Calculated properties

With DFT-HSE06, we obtain for Lu₃PBi₂ (space group P3̄m1) (fixed Y₃PBi₂ cell) a calculated bandgap energy of 0.00 eV. With DFT-PBEsol, we obtain for MgTaBi (space group P4/nmm) (remark: doubtful: the cell is unstable against strain in DFT) an elastic stiffness constant C11 of 84.67 GPa, an elastic stiffness constant C12 of 109.0 GPa, an elastic stiffness constant C13 of 46.69 GPa, an elastic stiffness constant C33 of 126.5 GPa and an elastic stiffness constant C44 of 11.03 GPa. Calculations on Cs₂NaP (space group P6₃/mmc) with DFT-r2SCAN yield a formation energy from the elements of -0.36 eV atom⁻¹. With DFT-HSE06, we obtain for Pt₅AgP (space group P4/mmm) (remark: doubtful: it includes the strain energy of another functional's geometry) a formation energy from the elements of -0.30 eV atom⁻¹. Calculations on hexagonal Li3Sb (space group P63/mmc) (+1.2% biaxial strain in the (0001) plane) with optB88-vdW yield a volume of 20.4 A^3/atom. Experimentally, unstrained Li3Sb (P63/mmc) has a volume of 19.88 Å³/atom (diffraction). With DFT-r2SCAN, we obtain for Pd3PtNi6 (space group Cm) (Cm order with 36% unlike pairs) a near-Fermi-level density of states (DOS, window half-width ≈ 0.4 eV) of 0.876 states/eV per atom, a spin polarization P close to the Fermi level of -64.69 %, a highest spin moment of any atom of 1.002 μB and an energy relative to the Pm ordering with 54% unlike pairs of -14.02 meV/atom. With rev-vdW-DF2, we obtain for BiSF (space group P6₃mc) a volume of 21.6 A^3/atom. With BEEF-vdW, we obtain for TlLuTe₂ (space group P6₃/mmc) an electron effective mass of 0.31 m_e.